First-principles data

Within mBEEF, ScBiAu2Se4 (space group Amm2) is found to have a threshold energy for strong absorption (10 per micrometer) of 1.478 eV, a reflectance at 589 nm of 40.70 %, a RI at 589 nm of 3.933, an extinction coefficient k at 589 nm of 1.482, a RI at 193 nm of 1.614 and an extinction coefficient k at 193 nm of 1.505.
Within r²SCAN+rVV10, Al2Ru3Si (space group Cmmm) (+4.5% biaxial strain parallel to (100)) is found to have a D(E) averaged from about 0.2 eV below to about 0.2 eV above EF of 0.596 states/eV per atom.
Al3Au5 (space group Cmmm) was studied in DFT (LDA), where its D(E) averaged from about 0.2 eV below to about 0.2 eV above EF equals 0.251 states/eV per atom.
Within DFT-r2SCAN, TiMgN2 (space group I-42d) is found to have an electron effective mass of 0.84 m_0.
AuRh6Cr (space group P4/mmm) was studied in MS-PBEl (remark: doubtful), where its atomic volume equals 13.9 Å^3/atom.
Experimentally, unstrained C16H24Cl2N2O4 (P-1) has a volume of 8.71 Å³/atom (100 K, diffraction). C16H24Cl2N2O4 (space group P-1) (+2% biaxial strain parallel to (001)) was studied in HSE06+D3, where its atomic volume equals 8.9 Å^3/atom.
Within DFT-PBEsol, NbFeGe2 (space group Pmmn) (uudd state) (remark: doubtful) is found to have a ΔE vs. the FM-start solution of 116.2 meV per Fe atom.
MgVCo4Ga2 (space group P4/mmm) was studied in PBEsol+DMFT, where its maximum dynamically screened moment of a d shell in the paramagnetic state equals 0.291 μ_B, its largest equal-time local magnetic moment of any d shell equals 1.780 μ_B and its mass enhancement m*/m equals 1.596.
Within DFT-HSE06, Pd3Pt3ScY5 (space group Imm2) is found to have a D(E) averaged from about 0.4 eV below to about 0.4 eV above EF of 0.489 states/eV per atom.
Co3NbTaCa (space group I4/mmm) was studied in PET-OMat-S (machine-learned potential), where its second-order elastic constant C44 equals 35.05 GPa, its Poisson's ratio (Hill) equals 0.325, its speed of sound (longitudinal, polycrystalline) equals 4.548 km/s, its transverse sound velocity vt of the polycrystalline aggregate equals 2.316 km/s and its elastic Debye temperature θD equals 304.9 K.
Experiment gives FePt (L1_0, P4/mmm) at ambient pressure a magnetic anisotropy constant of 7 MJ/m³ (K1). L10 iron platinum (space group P4/mmm) (under 8 GPa) was studied in WC (remark: doubtful: differences from other cells or methods may come from unequal k-meshes, smearings or other settings), where its spin-orbit-induced magnetic anisotropy energy (positive for an easy axis) equals 1.513 meV per atom and its magnetocrystalline anisotropy energy density (positive for an easy axis) equals 18.45 MJ/m³.
RaLi2GeSe4 (space group I-42m) (uniaxially strained by -2.4% along [100]) was studied in DFT-r2SCAN, where its calculated direct gap Eg,dir equals 1.872 eV.
Within DFT-PBEsol, strontium iron tungstate (space group Fm-3m) (ferromagnetic (001) planes stacked antiferromagnetically) is found to have a D_calc of 7.167 g/cc and an average nearest-neighbour interatomic distance of 2.100 Å.
GaFe2La (space group P63/mmc) (at the lattice parameters of LaFe2Si) was studied in PET-OMat-S (machine-learned potential), where its second-order elastic constant C44 equals 12.59 GPa, its Poisson's ratio (Hill) equals 0.373, its speed of sound (longitudinal, polycrystalline) equals 4.686 km/s, its transverse sound velocity vt of the polycrystalline aggregate equals 2.111 km/s and its elastic Debye temperature θD equals 267.7 K.
Within PET-OMat-S (machine-learned potential), Ga4MgSr (space group P-6m2) is found to have a polycrystalline shear modulus in the Voigt-Reuss-Hill approximation of 12.77 GPa, an aggregate Young's modulus Y (VRH) of 34.07 GPa, a second-order elastic constant C11 of 75.24 GPa, a second-order elastic constant C12 of 31.90 GPa, a second-order elastic constant C13 of 36.86 GPa and a second-order elastic constant C33 of 29.80 GPa.
AuNaCaGeS4 (space group C2) (-1.5% biaxial strain parallel to (010)) was studied in GLLB-SC, where its hole conductivity effective mass (directional harmonic mean) equals 1.049 m_0.
Within DFT-r2SCAN, GaMgAg2La4 (space group R-3m) is found to have a D_calc of 6.295 g/cc, an average nearest-neighbour interatomic distance of 3.212 Å, a cell length a of 5.411 Å, a c-axis length of 27.01 Å and an average of the 14 shortest interatomic distances from the Mg site of 3.517 Å.
Within DFT-HSE06, chalcopyrite copper aluminum diselenide (space group I-42d) (uniaxial [001] strain of +1%, laterally clamped) is found to have an average nearest-neighbour interatomic distance of 2.418 Å, a shortest bond length from Cu to its first coordination sphere of 2.454 Å and a d_max from Cu to its first coordination shell of 2.454 Å.
Sn2Sb2Te5 (space group P-3m1) was studied in MVS, where its electron effective mass equals 0.18 m_0.
Within DFT-r2SCAN, cadmium silicon phosphide chalcopyrite (+1.5% biaxial strain parallel to (001)) is found to have an atomic volume of 21.5 Å^3/atom.
Mn2ScB6 (space group Immm) (ferromagnetic (010) planes stacked antiferromagnetically) was studied in DFT-r2SCAN, where its D(E) averaged from about 0.4 eV below to about 0.4 eV above EF equals 0.233 states/eV per atom, its maximum local spin moment equals 1.961 μ_B and its energy relative to the FM-initialized state equals -129.2 meV per Mn atom.
Within DFT-HSE06, Li2CsICl2 (space group I-42m) is found to have a calculated band-gap energy of 5.60 eV.
NbHfSe2Te2 (space group C2/m) was studied in rev-vdW-DF2, where its average of the 6 shortest interatomic distances from the Nb site equals 2.754 Å.
KrF3 (space group P21/c) was studied in r²SCAN+D3(BJ), where its atomic volume equals 16.2 Å^3/atom.
PbCoRuO6 (space group P-31c) was studied in DFT-PBEsol, where its formation energy per atom equals -1.03 eV atom⁻¹.
Within PET-OMat-S (machine-learned potential), ZnPt5 (space group P4/mmm) (remark: without LO-TO splitting) is found to have an ω_max(Γ) of 206 cm^-1.
PtCu2Ti (space group P4/mmm) (at the lattice parameters of TiRu2Pt) was studied in r²SCAN-L, where its net magnetization equals 0.27 μB per atom.
Within MACE-MPA-0 (machine-learned potential), CdAg2GeO3Se (space group Cm) is found to have a minimum optical phonon frequency ω_min at the Γ point (imaginary modes negative) of 39.70 cm^-1.
AlCr (space group Fd-3m) (-1.5% biaxial strain parallel to (110)) was studied in HISS, where its calculated direct gap Eg,dir equals 2.100 eV and its maximum local spin moment equals 3.260 μ_B.
Experimentally, InAs (F-43m) has a volume of 27.79 Å³/atom (diffraction). indium arsenide (space group P63/mmc) was studied in GFN1-xTB (tight binding) (remark: doubtful: it relaxed to a cell whose proportions differ from the given one's by over 8%), where its atomic volume equals 19.2 Å^3/atom.
Within DFT-PBEsol, Hf3Si2 (space group P4/mbm) is found to have a formation energy per atom of -0.87 eV atom⁻¹.
Sr2BiSbO6 (space group R-3) (at 4 GPa) was studied in DFT-HSE06, where its atomic volume equals 14.4 Å^3/atom.